We ran GGA-PBE on Cr<sub>3</sub>GaB<sub>4</sub> (chromium gallium boride) [Pmmm] (biaxial ε<sub>∥</sub> = +3.6%, (001) plane) and found that its calculated electronic band gap is 0.0 eV.
In the lab, unstrained SiO2 (quartz, P3121) shows a band gap of 9.3 eV (single crystal, 298 K, indirect). We ran HSE06@PBE on alpha-quartz SiO<sub>2</sub> [P3<sub>2</sub>21] (+1.5% [0001] uniaxial strain) and found that its calculated electronic band gap is 7.6 eV.
When In<sub>3</sub>Ga<sub>3</sub>S<sub>2</sub>Se<sub>4</sub> [Cm] (-1% [100] uniaxial strain) is calculated with DFT-LDA, the calculated electronic band gap is 0.5 eV.
We ran GGA-PBE on NdRh3C [Pm-3m] (-1.5% biaxial strain in the (001) plane) and found that its calculated electronic band gap is 0.0 eV.
When Sc<sub>2</sub>InGaO<sub>6</sub> (scandium indium gallium oxide) [R3] (-3% [0001] uniaxial strain) is calculated with HSE, the calculated electronic band gap is 4.9 eV.
When CaGa<sub>2</sub>SnO<sub>6</sub> (calcium gallium tin oxide) [R-3] (at 3 GPa) is calculated with GGA-PBEsol, the calculated electronic band gap is 3.3 eV.
When La<sub>2</sub>MoN<sub>2</sub>O<sub>2</sub> [P-6m2] (at 2.5 GPa) is calculated with r²SCAN, the calculated electronic band gap is 0.0 eV.
When Sn<sub>2</sub>SiGeO<sub>8</sub> [Cmmm] (at 4 GPa) is calculated with HSE06@PBE, the calculated electronic band gap is 3.5 eV.
We ran GGA-PBE on WMoCSi [P3m1] and found that its calculated electronic band gap is 0.0 eV.
We ran HSE06+D3(BJ)-ATM on KBiO<sub>2</sub> (potassium bismuth oxide) [R-3m] and found that its calculated electronic band gap is 1.8 eV.
In experiments on ZrO2 (P42/nmc), the band gap is 5.8 eV (tetragonal). We ran HSE on tetragonal ZrO<sub>2</sub> and found that its calculated electronic band gap is 5.7 eV.
We ran WC on GaAl<sub>2</sub>Sb<sub>3</sub> (gallium aluminum antimonide) [P3m1] and found that its calculated electronic band gap is 0.5 eV.
As measured, unstrained MgO (magnesia, Fm-3m) has a band gap of 7.8 eV. We ran HSEsol on wurtzite MgO [P63mc] (+5.4% shear strain between [1-100] and [0001]) and found that its calculated electronic band gap is 4.8 eV.
We ran PBEsol+SOC on ScAlN2 [P-6m2] (on the lattice of InAlN2) and found that its calculated electronic band gap is 1.6 eV.
In experiments on GaAs0.4P0.6 (alloy, F-43m), the band gap is 2.1 eV (300 K). We ran GGA-PBE on Ga5P3As2 [R3m] and found that its calculated electronic band gap is 0.8 eV.
We ran GGA-PBEsol on Ga<sub>2</sub>AlPAs<sub>2</sub> [Pm] ((001) in-plane biaxial strain of +2%, no out-of-plane cell relaxation) and found that its calculated electronic band gap is 0.9 eV.